DFT results

We ran r2SCAN+rVV10 on Au3 K1 Na2 P1 Sb1 (R3m) ((0001) in-plane biaxial strain of +0.8%) and found that its volume is 24.6 Å³/atom.

When Ca1 Ga1 Ni1 Sr1 (R3m) is calculated with r2SCAN+rVV10, the volume is 29.0 Å³/atom.

As measured, RbLiSO4 (P21/c) has a volume of 15.06 Å³/atom (diffraction). We ran MACE-MPA-0 (machine-learned potential) on RbLiSO4 (F-43m) and found that its volume is 17.0 Å³/atom.

We ran PET-MAD-S 1.6 (machine-learned potential) on Hg4CdS5 (R3m) and found that its volume is 26.0 Å³/atom.

We ran r2SCAN on Sc6In2GaS3 (C2/m) and found that its volume is 20.3 Å³/atom.

When Ge1 Lu1 S1 (P4/nmm) is calculated with PET-MAD-S 1.6 (machine-learned potential), the volume is 19.6 Å³/atom.

When Pt1 S6 Sn1 Ti1 (R3) (pressurized to 6 GPa) is calculated with r2SCAN+D3(BJ), the volume is 18.4 Å³/atom.

When Ge3 Si1 Ta4 Ti4 (Amm2) is calculated with PBEsol, the volume is 16.6 Å³/atom.